DFT results

orthorhombic SnGeSi8 [Imm2]
functional: PET-MAD-S 1.6 (machine-learned potential)
cell volume per atom: 21.7 Å^3/atom

rhombohedral Zr4Ir2Co [R-3m], +1% biaxial strain parallel to (0001)
functional: DFT (PBEsol)
cell volume per atom: 18.9 Å^3/atom

orthorhombic SrSiOSe2 [P2_12_12_1]
functional: hybrid DFT (HSE06)
cell volume per atom: 24.2 Å^3/atom

rhombohedral InGa6P3As4 [R3m], +3% biaxial strain parallel to (0001)
functional: PET-OMAD-S+D3(BJ) (machine-learned potential)
cell volume per atom: 22.6 Å^3/atom

monoclinic C5F2BrI2N [P2_1/c]
functional: rVV10
cell volume per atom: 19.5 Å^3/atom

monoclinic NbCdI4 [C2/m]
functional: r2SCAN+D3(BJ)
remark: doubtful: the cells may be in different spin or electronic states, so their differences needn't come from the stated change
cell volume per atom: 33.7 Å^3/atom

orthorhombic HfMnCoPt [Pmmm], +0.5% biaxial strain parallel to (001)
functional: MACE-MPA-0 (machine-learned potential)
cell volume per atom: 14.8 Å^3/atom

tetragonal Ti5SnSi2 [I4/mcm]
functional: DFT (PBEsol)
cell volume per atom: 16.2 Å^3/atom

double perovskite Cs2CuBiCl6
functional: DFT (PBEsol)
remark: doubtful
cell volume per atom: 27.9 Å^3/atom

tetragonal La2W [I4/mmm]
functional: PET-MAD-S 1.6 (machine-learned potential)
cell volume per atom: 27.9 Å^3/atom

rhombohedral Sc4CoCu2Ga [R-3m]
functional: hybrid DFT (HSE06)
cell volume per atom: 17.1 Å^3/atom

tetragonal NbWMo6 [P4/mmm]
functional: DFT (PBEsol)
cell volume per atom: 15.6 Å^3/atom

Fe5Co2Ni [R3m]
functional: DFT (PBEsol)
cell volume per atom: 11.0 Å^3/atom

CH4N2O [P21212], at 0.5 GPa
functional: HSE06+D3(BJ)
cell volume per atom: 8.1 Å^3/atom

Zr3In2 [R-3m], at 2 GPa
functional: DFT (PBEsol)
cell volume per atom: 21.3 Å^3/atom

trigonal Hf2TiAl3C2 [P3m1]
functional: DFT (PBEsol)
cell volume per atom: 14.7 Å^3/atom

rhombohedral CdMoF6 [R-3], +0.8% biaxial strain parallel to (0001)
functional: DFT (r2SCAN)
cell volume per atom: 14.9 Å^3/atom

orthorhombic U (uranium) [Cmcm]
functional: hybrid DFT (HSE06)
cell volume per atom: 19.2 Å^3/atom
experimental value: volume 20.58 Å³/atom (diffraction)

Cd4Se3Te [Cm], -1.2% biaxial strain in the (100) plane
functional: MACE-MPA-0 (machine-learned potential)
cell volume per atom: 31.4 Å^3/atom

monoclinic RbSc5Te4Se4 [Cm], +3.6% biaxial strain parallel to (001)
functional: CHGNet 0.3.0+D3(BJ) (machine-learned potential)
cell volume per atom: 27.8 Å^3/atom

tetragonal FePd7 [I4/mmm]
functional: PET-OMat-S (machine-learned potential)
cell volume per atom: 15.0 Å^3/atom

cubic CsRbNaYCl6 [F-43m]
functional: PET-OMAD-S (machine-learned potential)
cell volume per atom: 29.9 Å^3/atom

YMoN3 [Ama2]
functional: WC
cell volume per atom: 14.5 Å^3/atom

Sc2V2O7 [C2/m], spins alternating (110) planes
functional: SOGGA
cell volume per atom: 12.4 Å^3/atom

TiNbMoCu [Pmmm], +1% biaxial strain in the (001) plane
functional: DFT (PBEsol)
cell volume per atom: 15.3 Å^3/atom

chalcopyrite copper aluminum diselenide, -1% [001] uniaxial strain
functional: SevenNet-l3i5 (machine-learned potential)
cell volume per atom: 22.1 Å^3/atom
experimental value: unstrained CuAlSe2 (I-42d): volume 21.54 Å³/atom (diffraction)

rhombohedral LiScO2 (lithium scandate) [R-3m]
functional: PBEsol+U
cell volume per atom: 12.3 Å^3/atom

tetragonal Ir2NiCuAl2 [P4mm]
functional: MACE-MPA-0 (machine-learned potential)
cell volume per atom: 12.9 Å^3/atom

Ta9Nb2 [C2/m]
functional: PET-OMAD-S (machine-learned potential)
cell volume per atom: 17.6 Å^3/atom

hexagonal HgZnSSe [P6_3mc]
functional: vdW-DF-C09
cell volume per atom: 24.4 Å^3/atom

hexagonal NbCo2 [P6_3/mmc], -1% [0001] uniaxial strain
functional: hybrid DFT (HSE06)
remark: doubtful
cell volume per atom: 13.5 Å^3/atom
experimental value: unstrained NbCo2 (Fd-3m): volume 12.95 Å³/atom (diffraction)

triclinic NiPtAg12 [P-1]
functional: DFT (r2SCAN)
cell volume per atom: 16.6 Å^3/atom